## orthorhombic YSc$_{2}$N$_{3}$ [Immm, No. 71]
rev-vdW-DF2 results
formation energy: -2.08 eV per atom

## hexagonal Zr$_{6}$AlSiC$_{4}$ [P$\bar{6}$m2, No. 187]
PBEsol results
mean density of states in a window of roughly ±0.4 eV centred on E$_{F}$: 0.290 states/eV per atom

## tetragonal NbAl$_{2}$ [I4/mmm, No. 139], P = 3 GPa
r2SCAN results
mean density of states in a window of roughly ±0.2 eV centred on E$_{F}$: 0.593 states/eV per atom
Fermi-surface average of v$_{F}$: 5.350 10⁵ m/s

## RuCoAgAl [F-43m]
PBE results
stiffness matrix element C12: 153.8 GPa
stiffness matrix element C44: 81.78 GPa
largest local magnetic moment (spin contribution): 1.371 Bohr magnetons
Drude plasma energy ħω_p averaged over directions: 4.450 eV
orientation-averaged ρλ product: 9.570 10⁻¹⁶ Ω m²
Poisson's ratio (Hill): 0.379

## Sn2Si3C4Ge [R3m], +0.5% biaxial strain in the (0001) plane
r2SCAN results
calculated band gap: 0.00 eV

## trigonal LaAl$_{2}$ScO$_{6}$ [P3m1, No. 156]
MACE-MPA-0 (machine-learned potential) results
average volume per atom: 11.3 Å³/atom

## Hf3CN [R3m]
PBEsol results
out-of-plane (c-axis) ρλ product: 17.37 10⁻¹⁶ Ω m²

## tetragonal PbTiO$_{3}$
PBE results
remark: doubtful: it relaxed to a cell whose proportions differ from the given one's by over 8%
average volume per atom: 13.7 Å³/atom
measured: volume = 12.67 Å³/atom (158 K, diffraction)

## tetragonal La$_{2}$RuVO$_{6}$ [P4/mmm, No. 123]
PBE results
formation energy: -2.42 eV per atom

## hexagonal Ge$_{3}$C [P6$_{3}$mc, No. 186]
GFN1-xTB (tight binding) results
mean density of states in a window of roughly ±0.2 eV centred on E$_{F}$: 0.123 states/eV per atom

## monoclinic AgAl$_{5}$ [C2/m, No. 12]
PBE results
mean Ag-site bond distance (CN = 12): 2.879 Å

## KCaCO3F [P-6m2], -1% biaxial strain in the (0001) plane
r2SCAN results
remark: doubtful
hole conductivity effective mass (directional harmonic mean): 1.460 m_e

## BaCaC2O6 [R-3m]
PBEsol results
remark: without LO-TO splitting
highest Γ-point phonon frequency: 1459 cm^-1
measured: BaCaC2O6 (P21/m): highest zone-centre phonon = 1511 cm⁻¹ (295 K, Raman scattering)

## B1 InAs, ε$_{biax}$ = +0.8% in the (111) plane
PBEsol results
lowest q = 0 optical phonon frequency ν$_{opt}$ (minus sign if imaginary): 117.8 cm^-1

## cubic BaS [Fm$\bar{3}$m, No. 225], at the lattice parameters of PbS
MACE-MPA-0 (machine-learned potential) results
bulk modulus B: 86 GPa
measured: unstrained BaS (6-coordinated): bulk modulus = 55.1 GPa

## ZnSiN2 [R3m], -0.8% biaxial strain in the (0001) plane
PBE0@PBE results
calculated smallest direct gap: 2.782 eV

## orthorhombic ordered Hf$_{0.25}$Zr$_{0.75}$O$_{2}$ [Immm, No. 71]
PBE results
remark: without LO-TO splitting
highest Γ-point phonon frequency: 753 cm^-1

## monoclinic CoPdNi$_{2}$Si$_{8}$ [Cm, No. 8]
r2SCAN results
unit-cell parameter a: 12.78 Å
lattice constant b: 3.826 Å
lattice parameter c: 6.698 Å
crystallographic density D$_{x}$: 5.214 g/cm^3
average nearest-neighbor distance ⟨d$_{NN}$⟩: 2.317 Å
lattice angle β of the conventional cell: 99.28 °

## orthorhombic Ta$_{3}$CN$_{2}$ [Amm2, No. 38], ε$_{biax}$ = +1.5% in the (010) plane
PBE results
average volume per atom: 11.9 Å³/atom

## RuTaO4 [Cmmm]
LDA results
remark: doubtful: it includes the strain energy of another functional's geometry
formation energy: -2.22 eV per atom

## Nb2MnCoSb2 [R3m]
PBE results
remark: without LO-TO splitting
highest Γ-point phonon frequency: 302 cm^-1

## orthorhombic MoGeSi [Cmmm, No. 65], +2.4% uniaxial deformation along [001], cell otherwise fixed
optB88-vdW results
calculated band gap: 0.00 eV

## 6H-SiC [P63mc], +1.2% biaxial strain in the (11-20) plane
r²SCAN+D4 results
hole conductivity effective mass (directional harmonic mean): 0.638 m_e
measured: unstrained SiC (6H, P63mc): hole mass = 1 m_e

## rhombohedral SrNi$_{3}$Pb$_{4}$O$_{12}$ [R3, No. 146]
r2SCAN results
largest local magnetic moment (spin contribution): 1.640 Bohr magnetons